DFT results

[GGA-PBE] ScInAl2N4 [I-4]: atomic volume = 12.8 A^3/atom
[r²SCAN] BaAl4 [I4/mmm]: atomic volume = 23.7 A^3/atom
[GGA-PBE] MgY4Ni [F-43m]: atomic volume = 26.5 A^3/atom
[GGA-PBE] HgNiAs [P4/nmm], under 1.5 GPa: atomic volume = 17.6 A^3/atom
[LAK] HfAlC2 [R-3m], +2% biaxial strain in the (0001) plane: atomic volume = 11.6 A^3/atom
[PET-MAD-S 1.6 (machine-learned potential)] Cd2ZnS3 [P3m1]: atomic volume = 23.3 A^3/atom
[MACE-MPA-0 (machine-learned potential)] Pb2SiSe4 [P21/c], +2% uniaxial strain along [001]: atomic volume = 31.1 A^3/atom [measured: unstrained Pb2SiSe4 (P21/c): volume 27.97 Å³/atom (diffraction)]
[RPBE] CoAl [R-3m]: atomic volume = 12.7 A^3/atom
[PET-MAD-S 1.6 (machine-learned potential)] GaInAsSb [P3m1]: atomic volume = 28.7 A^3/atom
[GGA-PBE] ordered CsCl0.5Br0.5 [P4mm]: atomic volume = 39.6 A^3/atom
[GFN1-xTB (tight binding)] HfTi3C2N2 [Pmm2]: atomic volume = 9.9 A^3/atom
[PBE+D3(BJ)] V2Pt3SSe9 [P3m1]: atomic volume = 19.8 A^3/atom
[LDA] rhombohedral MoS2, uniaxially strained by +1.6% along [11-20]: atomic volume = 17.0 A^3/atom [measured: unstrained MoS2 (R3m): volume 17.61 Å³/atom (diffraction)]
[SevenNet-l3i5 (machine-learned potential)] Nb2WTiO8 [Pm]: atomic volume = 12.0 A^3/atom
[PET-OMat-S+D3(BJ) (machine-learned potential)] AgSbSe2 [P3m1], under 4 GPa: atomic volume = 26.5 A^3/atom
[PET-MAD-S 1.6 (machine-learned potential)] Hf4CN2 [I-4m2], -1.6% biaxial strain parallel to (100): atomic volume = 13.2 A^3/atom
[GGA-PBEsol] Ga2O3 [C2/c]: atomic volume = 13.0 A^3/atom [measured: Ga2O3 (C2/m): volume 10.44 Å³/atom (273 K, diffraction)]
[r²SCAN] Zn5C2Te [P-62m]: atomic volume = 16.5 A^3/atom
[MACE-MPA-0 (machine-learned potential)] TaRu2Ag [Fm-3m], under 5 GPa: atomic volume = 15.4 A^3/atom
[GGA-PBEsol] Nb2CN [R-3m], +0.5% biaxial strain in the (10-10) plane: atomic volume = 10.9 A^3/atom
[PET-OMat-S (machine-learned potential)] Hf3SnO8 [P-4m2]: atomic volume = 11.5 A^3/atom
[GGA-PBE] Ga5AlN6 [Cm], -2.4% biaxial strain in the (001) plane: atomic volume = 11.1 A^3/atom
[PET-OMat-S (machine-learned potential)] ferroelectric LiTaO3 [R3c], +1.2% biaxial strain parallel to (0001): atomic volume = 11.0 A^3/atom [measured: unstrained LiTaO3 (R3c): volume 10.56 Å³/atom (diffraction)]
[LDA] TlBi [R-3m]: atomic volume = 29.2 A^3/atom
[MACE-MPA-0+D3(BJ) (machine-learned potential)] AlTaO4 [P-4m2]: atomic volume = 10.0 A^3/atom [measured: AlTaO4 (C2/m): volume 11.73 Å³/atom (diffraction)]
[GGA-PBEsol] PbCaHf2O6 [P4/mmm]: atomic volume = 13.6 A^3/atom
[Tersoff (force field)] Ge3Si [P-3m1], +1% biaxial strain in the (11-20) plane: atomic volume = 22.3 A^3/atom
[LDA] ordered InP0.5As0.5 [P-4m2]: atomic volume = 26.0 A^3/atom
[rVV10] cubic PbTiO3, optimization started from an orthorhombic Pmmm cell: atomic volume = 12.6 A^3/atom [measured: PbTiO3 (P4mm): volume 12.67 Å³/atom (158 K, diffraction)]
[PBE+U] EuZn2Ge2 [P4/nmm]: atomic volume = 20.5 A^3/atom
[PET-OMat-S (machine-learned potential)] GaAlNAs [Cm], Cm chemical order, 58% hetero-pairs: atomic volume = 16.5 A^3/atom
[PET-OMAD-S+D3(BJ) (machine-learned potential)] Pb2ZrTiO6 [P4mm], uniaxially strained by -2% along [110] (remark: doubtful: it relaxed to a cell whose proportions differ from the given one's by over 8%): atomic volume = 13.0 A^3/atom